Computed values

When β-HfNBr [R-3m, No. 166] is calculated with rVV10 (remark: without LO-TO splitting), the top optical phonon is 578 cm⁻¹.

We ran r2SCAN+rVV10 on rhombohedral graphite (C) (+1.12% shear strain between [1-100] and [11-20]) (remark: without LO-TO splitting) and found that its top optical phonon is 1601 cm⁻¹. Measurements on unstrained C (diamond, Fd-3m) find a highest zone-centre phonon of 1332 cm⁻¹ (single crystal, Raman).

When CdMg₂Cu₂ [I4/mmm, No. 139] is calculated with MACE-MPA-0 (machine-learned potential) (remark: without LO-TO splitting), the top optical phonon is 320 cm⁻¹.

We ran LC-ωPBE on Sr₄Ga₆O₁₂Te [I-43m, No. 217] (remark: without LO-TO splitting) and found that its top optical phonon is 855 cm⁻¹.

When CaMgO2 [P3121] is calculated with r2SCAN meta-GGA (remark: without LO-TO splitting), the top optical phonon is 644 cm⁻¹.

When Zr6ZnSn [Pm-3] is calculated with PET-OMat-S (machine-learned potential) (remark: without LO-TO splitting), the top optical phonon is 234 cm⁻¹.

We ran DFT (PBEsol) on B₂PSb [P-4m2, No. 115] (+2.25% shear strain between [110] and [001]) (remark: without LO-TO splitting) and found that its top optical phonon is 707 cm⁻¹.

When Ir₂Ag₅ [C2/m, No. 12] is calculated with DFT (PBEsol) (remark: without LO-TO splitting), the top optical phonon is 200 cm⁻¹.

We ran r2SCAN+D3(BJ) on CdMgSSe [P3m1, No. 156] (remark: without LO-TO splitting) and found that its top optical phonon is 386 cm⁻¹.

When TiNb₂N₃ [P6₃mc, No. 186] is calculated with PET-OMAD-S (machine-learned potential) (remark: without LO-TO splitting), the top optical phonon is 594 cm⁻¹.

We ran PET-OMat-S (machine-learned potential) on Sn₂CGe [P6₃mc, No. 186] (-3.6% biaxial strain in the (10-10) plane, other dimensions held) (remark: without LO-TO splitting) and found that its top optical phonon is 537 cm⁻¹.

We ran PET-OMat-S (machine-learned potential) on ScNbRu₄ [F-43m, No. 216] (remark: without LO-TO splitting) and found that its top optical phonon is 286 cm⁻¹.

We ran r2SCAN+D3(BJ)-ATM on K₃LuTa₂O₈ [P-3m1, No. 164] (on the lattice of K3LuV2O8) (remark: without LO-TO splitting) and found that its top optical phonon is 959 cm⁻¹.

When YFe2Ga2C [P4/mmm] is calculated with HISS (remark: without LO-TO splitting), the top optical phonon is 573 cm⁻¹.

When Be₂Zn₃Se₄Te [R3m, No. 160] (-3% biaxial strain in the (11-20) plane, other dimensions held) is calculated with SevenNet-0+D3(BJ) (machine-learned potential) (remark: without LO-TO splitting), the top optical phonon is 550 cm⁻¹.

We ran HSE06 hybrid DFT on NbGeP [P4/nmm] (remark: without LO-TO splitting) and found that its top optical phonon is 388 cm⁻¹.

When HfNbNiSi₃ [Amm2, No. 38] is calculated with HSE06 hybrid DFT (remark: without LO-TO splitting), the top optical phonon is 391 cm⁻¹.

We ran DFT (PBEsol) on Al₅P₃BiSb [R3m, No. 160] (+5.4% shear strain between [1-100] and [0001]) (remark: without LO-TO splitting) and found that its top optical phonon is 432 cm⁻¹.

We ran r2SCAN meta-GGA on Al₃P₂As [I-4m2, No. 119] (+1% biaxial strain in the (001) plane) (remark: without LO-TO splitting) and found that its top optical phonon is 441 cm⁻¹.

We ran DFT (PBEsol) on HgTl2PbCl4 [C2/m] (remark: without LO-TO splitting) and found that its top optical phonon is 196 cm⁻¹.

When SnGeSiO6 [P312] (-1.5% biaxial strain in the (0001) plane) is calculated with HSE06 hybrid DFT (remark: without LO-TO splitting), the top optical phonon is 817 cm⁻¹.

We ran DFT (PBEsol) on 2H-CuGaO₂ (remark: without LO-TO splitting) and found that its top optical phonon is 750 cm⁻¹. Experiment gives CuGaO2 (rhombohedral delafossite, R-3m) a highest zone-centre phonon of 729 cm⁻¹ (Raman spectroscopy).

We ran DFT (PBEsol) on TiGeO4 [I-4m2] (remark: without LO-TO splitting) and found that its top optical phonon is 743 cm⁻¹.

When MgSc₂Pd₃ [P4/mmm, No. 123] is calculated with HSE06 hybrid DFT (remark: without LO-TO splitting), the top optical phonon is 276 cm⁻¹.